orthorhombic BaMgSb2Sr [Cmc2_1] / r2SCAN+rVV10 / elastic modulus c11 78.4 GPa / elastic modulus c12 28.4 GPa / elastic modulus c13 23.0 GPa / elastic modulus c22 61.8 GPa / elastic modulus c23 21.8 GPa / elastic modulus c33 35.8 GPa
CsGaS3 [P21/c] / r2SCAN+rVV10 / elastic modulus c46 0.5 GPa
monoclinic CrF2 [P2_1/c] / r2SCAN+U / elastic modulus c11 94.8 GPa / elastic modulus c12 50.1 GPa / elastic modulus c13 58.5 GPa / elastic modulus c22 77.2 GPa / elastic modulus c23 63.9 GPa / elastic modulus c33 93.8 GPa
monoclinic FePt8Rh2 [C2/m] / r2SCAN / elastic modulus c44 120 GPa / elastic modulus c55 72.0 GPa / elastic modulus c66 125 GPa / elastic modulus c15 -15.0 GPa / elastic modulus c25 -1.0 GPa / elastic modulus c35 14.9 GPa
monoclinic RhSi2Y2 [C2/m] / r2SCAN / elastic modulus c11 181 GPa / elastic modulus c12 79.7 GPa / elastic modulus c13 53.9 GPa / elastic modulus c22 204 GPa / elastic modulus c23 63.9 GPa / elastic modulus c33 212 GPa
C12H13BrO3 [P21] / r2SCAN+rVV10 / elastic modulus c11 17.2 GPa / elastic modulus c12 12.6 GPa / elastic modulus c13 9.7 GPa / elastic modulus c22 24.2 GPa / elastic modulus c23 10.9 GPa / elastic modulus c33 19.2 GPa
MnFe2Ti3(PO4)6 [P1] / r2SCAN+U / elastic modulus c24 -13.5 GPa / elastic modulus c25 -3.6 GPa / elastic modulus c26 -20.7 GPa / elastic modulus c34 -6.6 GPa / elastic modulus c35 -14.5 GPa / elastic modulus c36 -5.8 GPa
B20 MnSi [P213] / r2SCAN / elastic modulus c11 356 GPa / elastic modulus c12 106 GPa / elastic modulus c44 95.1 GPa; vs experimental value: C11 321 GPa (B20 cubic, 6.5 K), C12 84.95 GPa (cubic B20, single crystal, 34 K, resonant ultrasound spectroscopy), C44 126.4 GPa (cubic B20, single crystal, 34 K, resonant ultrasound spectroscopy)
monoclinic CrO6Se2 [P2_1/c] / r2SCAN+U / elastic modulus c46 8.2 GPa
monoclinic SeTaTe [P2_1/m] / r2SCAN+rVV10 / elastic modulus c11 107 GPa / elastic modulus c12 20.7 GPa / elastic modulus c13 19.4 GPa / elastic modulus c22 112 GPa / elastic modulus c23 13.2 GPa / elastic modulus c33 34.3 GPa
orthorhombic FeRh4Zn3 [Pmmm] / r2SCAN / elastic modulus c11 277 GPa / elastic modulus c12 161 GPa / elastic modulus c13 162 GPa / elastic modulus c22 330 GPa / elastic modulus c23 106 GPa / elastic modulus c33 327 GPa
triclinic Ga5Rh3 [P-1] / r2SCAN / elastic modulus c45 -8.9 GPa / elastic modulus c46 2.6 GPa / elastic modulus c56 -9.5 GPa
monoclinic IrMg2Sn2 [C2/m] / r2SCAN (remark: elastically unstable) / elastic modulus c11 120 GPa / elastic modulus c12 50.2 GPa / elastic modulus c13 46.2 GPa / elastic modulus c22 68.6 GPa / elastic modulus c23 55.3 GPa / elastic modulus c33 69.6 GPa
Y5GeBi4 [I4/m] / r2SCAN+rVV10 / elastic modulus c16 20.3 GPa
Mo5Ge3 [I4/mcm] / r2SCAN / elastic modulus c11 391 GPa / elastic modulus c12 180 GPa / elastic modulus c13 143 GPa / elastic modulus c33 371 GPa / elastic modulus c44 92.9 GPa / elastic modulus c66 118 GPa
rhombohedral BiO6Y3 [R-3] / r2SCAN / elastic modulus c15 1.9 GPa
triclinic CuF6V [P-1] / r2SCAN / elastic modulus c45 -2.1 GPa / elastic modulus c46 7.1 GPa / elastic modulus c56 -25.5 GPa
monoclinic Ag3MgSr2 [Cm] / r2SCAN / elastic modulus c46 4.9 GPa
monoclinic HfO8P2Sr [C2/m] / r2SCAN / elastic modulus c11 91.6 GPa / elastic modulus c12 48.9 GPa / elastic modulus c13 28.4 GPa / elastic modulus c22 210 GPa / elastic modulus c23 59.5 GPa / elastic modulus c33 118 GPa
monoclinic Rh2Sc5 [C2/c] / r2SCAN / elastic modulus c11 97.1 GPa / elastic modulus c12 70.5 GPa / elastic modulus c13 67.8 GPa / elastic modulus c22 111 GPa / elastic modulus c23 76.1 GPa / elastic modulus c33 111 GPa
Cu6TaVTe8 [P-4m2] / r2SCAN+rVV10 / elastic modulus c11 70.0 GPa / elastic modulus c12 20.7 GPa / elastic modulus c13 22.7 GPa / elastic modulus c33 67.7 GPa / elastic modulus c44 24.4 GPa / elastic modulus c66 22.3 GPa
orthorhombic AgCaO4V [Pnma] / r2SCAN / elastic modulus c11 93.2 GPa / elastic modulus c12 18.4 GPa / elastic modulus c13 49.3 GPa / elastic modulus c22 115 GPa / elastic modulus c23 34.4 GPa / elastic modulus c33 142 GPa
monoclinic Bi3Se6Y [P2_1/m] / r2SCAN+rVV10 / elastic modulus c44 9.8 GPa / elastic modulus c55 10.2 GPa / elastic modulus c66 21.5 GPa / elastic modulus c15 2.1 GPa / elastic modulus c25 3.8 GPa / elastic modulus c35 -0.6 GPa
triclinic N4SnSr4 [P-1] / r2SCAN / elastic modulus c11 131 GPa / elastic modulus c12 54.1 GPa / elastic modulus c13 45.2 GPa / elastic modulus c22 131 GPa / elastic modulus c23 56.0 GPa / elastic modulus c33 106 GPa